Computed values

Formula & Space group & Case & Theory & Remark & Result & measured \\
\hline
Sn6GeSi5 & P1 & neutral Li interstitial, 24-atom cell & PBE+D3 & - & computed gap between the highest occupied and lowest unoccupied levels 0.000 eV & - \\
ZrCeO2S2 & #160 & two-dimensional structure, 1 layer thick & LDA & doubtful & ionization potential 7.0 eV & - \\
ordered Ge1.5Si1.5N4 & #146 & neutral Ge vacancy defect, 28 atoms/cell & PBEsol & - & net spin magnetization integrated over the cell 4 Bohr magnetons & - \\
rhombohedral Sb & R-3m & (0001) surface, 18.4 Å film & LDA & - & surface energy per unit area 0.4 J m-2 & - \\
GaAlAsSb & Cm & (010) surface, 4.2 Å film & r²SCAN & - & computed minimum direct energy gap 1.914 eV & - \\
aluminum antimonide (110) surface & #216 & 8.8 Å thin film & PBE & - & surface energy per unit area 0.5 J m-2 & - \\
SnFe3 & #225 & - & MACE-MPA-0 (machine-learned potential) & - & mean atomic volume 14 Å³/atom & SnFe3 (P63/mmc): volume 13.98 Å³/atom (diffraction) \\
SnHf3Se8 & #164 & - & LDA & - & mean atomic volume 24 Å³/atom & - \\
ordered Mg0.5Zn0.5O & #26 & Y-for-Mg substitution, 1 out of 8 & r²SCAN & doubtful & energy of substitution -0.3 eV & - \\
L12-ordered AgAu3 (111) surface & - & 4.7 Å thin film & r²SCAN & - & D(E) averaged from about 0.2 eV below to about 0.2 eV above E_F 0.282 states/eV per atom & - \\
GaIn5Se6 & - & two-dimensional structure & PBE & - & heat of formation -0.5 eV atom⁻¹ & - \\
Pb12S10TeSe & C2/m & - & PET-MAD-S 1.6 (machine-learned potential) & - & heat of formation -0.7 eV atom⁻¹ & - \\
SnSb2Te4 & - & P-for-Te substitution (6-fold site) in a sheet, 25% P substitution & TPSS & - & workfunction 4.9 eV & - \\
P2Te3 (010) surface & #62 & 5.8 Å thin film & PBE & - & mean nearest-neighbor separation 2.536 Å; geometric slab thickness excluding atomic radii 5.465 Å; closest atom–atom distance 2.494 Å & - \\
tetragonal perovskite VPbO3 & - & neutral O vacancy defect (2-fold site), 30 atoms/cell & HSE06 & - & net spin magnetization integrated over the cell 6 Bohr magnetons; largest local magnetic moment (spin contribution) 1.036 Bohr magnetons & - \\
Ni2ScLuSb2 (11-20) surface & #160 & 4.3 Å thin film & r²SCAN & doubtful: it includes the strain energy of another functional's geometry & surface energy per unit area 1.4 J m-2 & - \\
ordered CdSe0.5Te0.5 (11-20) surface & #156 & 4.4 Å thin film & r²SCAN & - & mean nearest-neighbor separation 2.633 Å; geometric slab thickness excluding atomic radii 2.998 Å; closest atom–atom distance 2.584 Å & - \\
Ca3PI3 & #221 & neutral I vacancy defect, 28-atom supercell, referenced to the pure elements & MACE-MPA-0 (machine-learned potential) & - & ΔE_f 3.2 eV & - \\
MgNa4Te2Cl2 & #139 & - & r²SCAN & - & incompressibility 29 GPa & - \\
ordered Sn0.2Si0.8C & #8 & B-for-C substitution (site 3 of 5), 1 out of 15 & LDA & doubtful: it includes the strain energy of another functional's geometry & energy of substitution 1.3 eV & - \\
PbGe & #216 & - & PBEsol & - & D(E) averaged from about 0.4 eV below to about 0.4 eV above E_F 0.175 states/eV per atom & - \\
ordered Ge0.375Si0.625 & #38 & - & r²SCAN & - & shear modulus (VRH average) 64.86 GPa; isotropic Young's modulus in the Voigt–Reuss–Hill (VRH) scheme 156.2 GPa; VRH Poisson's ratio 0.204; theoretical Vickers hardness (H_v, empirical model) 9.793 GPa; polycrystalline longitudinal elastic wave velocity v_l 7.021 km/s; speed of sound (shear waves, polycrystal) 4.280 km/s & - \\
HfTiH2 & Pm & - & PBE & - & D_calc 8.389 g/cm^3; mean nearest-neighbor separation 1.913 Å; cell parameter a 5.646 Å; unit-cell parameter b 3.115 Å; length of lattice vector c 7.733 Å; angle β between the conventional lattice vectors a and c 94.41 ° & - \\
Sc5YN6 & #12 & - & MACE-MPA-0 (machine-learned potential) & - & incompressibility 179 GPa & - \\